DFT results

Calculations on orthorhombic CuGeO3 with DFT-r2SCAN (remark: not the ground state) yield a calculated widest gap near the Fermi level of 1.000 eV and a calculated gap between filled and empty levels of 1.000 eV. In the lab, it shows a band gap of 3.5 eV (orthorhombic chain germanate, optical absorption). Calculations on rhombohedral Ga5AlN4P2 [R3] with DFT-PBEsol yield a calculated widest gap near the Fermi level of 0.424 eV and a calculated gap between filled and empty levels of 0.424 eV.